Q: What does r²SCAN give for Cu2HgGeS4 (Pc)?
A: The volume is 19.9 Å³ per atom.
As measured, Cu2HgGeS4 (I-42m) has a volume of 19.84 Å³/atom (diffraction).

Q: What does r²SCAN give for monoclinic CrNbH₇ (C2/c)?
A: The spin polarisation of a current along its best direction is 0.0 %, the largest altermagnetic splitting is 0.00 eV, the mean altermagnetic splitting is 0.000 eV and the lead of the best altermagnetic order over the best other is -53.2 meV per magnetic atom.